Simulation summary

We ran PBEsol on ThRhAs (No. 62) and found that its calculated band gap is 0.00 eV.

We ran r2SCAN on PtCu8 (No. 139) and found that its calculated band gap is 0.00 eV.

We ran HSE06 on CaB4O7 (Pmn21) and found that its calculated band gap is 8.59 eV.

We ran r2SCAN on cubic double perovskite Sr2AlNbO6 and found that its calculated band gap is 3.50 eV.

We ran DD-r²SCANH on LiTiO(PO4) (No. 39) and found that its calculated band gap is 6.81 eV.

We ran HSE06 on LiLuS2 (No. 166) and found that its calculated band gap is 3.00 eV.

When rock-salt SrO (No. 225) is calculated with GW (G₀W₀@r²SCAN), the calculated band gap is 5.61 eV. As measured, it has a band gap of 5.7 eV.

We ran r²SCAN+rVV10 on Be(OH)2 (No. 36) and found that its calculated band gap is 4.86 eV.

We ran r2SCAN on SrNbF7 (No. 149) and found that its calculated band gap is 3.91 eV.

When Ca2(CN2)Cl2 (C2/m) is calculated with GW (G₀W₀@r²SCAN), the calculated band gap is 7.16 eV.

When La3PS3 (No. 161) is calculated with HSE06, the calculated band gap is 1.63 eV.

When CaCN2 (No. 166) is calculated with HSE06, the calculated band gap is 4.86 eV.

When Ca3AlN3 (No. 62) is calculated with HSE06, the calculated band gap is 3.19 eV.

When AgGaTeS (No. 24) is calculated with r²SCAN+rVV10, the calculated band gap is 1.06 eV.

When Be2AlCN (No. 194) is calculated with HSE06, the calculated band gap is 2.99 eV.

We ran r2SCAN on BaLu2O4 (No. 227) and found that its calculated band gap is 3.37 eV.

We ran HSE06 on YBr3 (No. 148) and found that its calculated band gap is 5.08 eV.

We ran HSE06 on CsCaP (No. 166) and found that its calculated band gap is 1.86 eV.

We ran HSE06 on Ba2CuO2Br (No. 59) and found that its calculated band gap is 3.72 eV.

We ran HSE06 on LaLuSeS2 (Pnma) and found that its calculated band gap is 2.43 eV.

When MgPt7 (No. 225) is calculated with PBE, the calculated band gap is 0.00 eV.

When BaAg2SnS4 (No. 23) is calculated with HSE06, the calculated band gap is 1.32 eV. Experimentally, BaAg2SnS4 (I222) has a band gap of 1.88 eV (orthorhombic, single crystal).

When glaserite-type Rb3YV2O8 is calculated with HSE06, the calculated band gap is 4.98 eV.

We ran GW (G₀W₀@r²SCAN) on CdBeSiSe4 (No. 82) and found that its calculated band gap is 3.90 eV.

We ran HSE06 on Na3LuI6 (No. 163) and found that its calculated band gap is 4.73 eV.

We ran DD-RSH-CAM on α-MgCl2 (No. 166) and found that its calculated band gap is 9.02 eV. When MgCl2 (R-3m) is measured, the band gap is 9.2 eV.

When Pb2PdBr6 (P21/c) is calculated with HSE06, the calculated band gap is 2.39 eV.

When Ag2ZnI4 (No. 70) is calculated with HSE06, the calculated band gap is 2.66 eV.

We ran HSE06 on TlCuBeSe2 (Cccm) and found that its calculated band gap is 1.54 eV.

When monoclinic Ga2S3 is calculated with HSE06, the calculated band gap is 2.98 eV. Experiment gives it a band gap of 3.4 eV.

When ScPtB4 (No. 65) is calculated with r2SCAN, the calculated band gap is 0.00 eV.

We ran HSE06 on LiCu3SiS4 (No. 62) and found that its calculated band gap is 2.85 eV.